With r²SCAN, we obtain for Cd1 K2 O4 Si1 (space group #29) a distance to the next valence band of 0.00 eV.

With r²SCAN+rVV10, we obtain for rock-salt KI an electrons per atom (filled shells, K 3p) of 6.0, a band centre from the valence band top (filled shells, K 3p) of -12.25 eV, an electrons per atom (filled shells, I 5p) of 5.7 and a band centre from the valence band top (filled shells, I 5p) of -0.58 eV.

With r²SCAN+rVV10, we obtain for C9H10BF4NO2 (space group #2) an electrons per atom (filled shells, C 2p) of 2.7, a band centre from the valence band top (filled shells, C 2p) of -4.66 eV, an electrons per atom (filled shells, H 1s) of 0.6, a band centre from the valence band top (filled shells, H 1s) of -6.34 eV, an electrons per atom (filled shells, B 2p) of 0.8 and a band centre from the valence band top (filled shells, B 2p) of -6.83 eV.

With r²SCAN, we obtain for Au5 Ge2 La1 (space group #71) a mean Bader basin volume (La) of 22.7 Å³, a mean Bader basin volume (Au) of 21.6 Å³ and a mean Bader basin volume (Ge) of 15.9 Å³.

Calculations on Ga1 Ni2 Ti2 (space group #127) with r²SCAN yield an interband ε2 (3 eV) of 17 and an interband ε2 (5 eV) of 9.6.

Calculations on C6H3ClN2O4 (space group #14) with r²SCAN+rVV10 yield a nearest neighbours (C–H) of 1.08 Å, a nearest neighbours (O–N) of 1.22 Å, a nearest neighbours (C–C) of 1.38 Å and a nearest neighbours (C–Cl) of 1.72 Å.

Calculations on As1 Cs2 Cu1 O4 (space group #11) with r²SCAN yield an electron mass (at 9° from the normal to the ab plane) of 0.52 m_e, an electron mass (along b) of 0.67 m_e and an electron mass (at 9° from a) of 0.79 m_e.

Calculations on fayalite (Fe2SiO4) with r²SCAN+U shifted to the HSE06 gap yield a refractive index at long wavelengths of 1.83, an electronic permittivity of 3.35, a refractive index at 589 nm of 1.86, a birefringence at long wavelengths of 0.031, a birefringence at 589 nm of 0.034 and a Abbe number of 38. Measurements on it find a refractive index of 1.86 (fayalite, at 589 nm, single listed value), an electronic permittivity of 3.5 (along b, 295 K, oscillator fit to polarized infrared reflectance) and a size of the birefringence of 0.051 (fayalite, at 589 nm).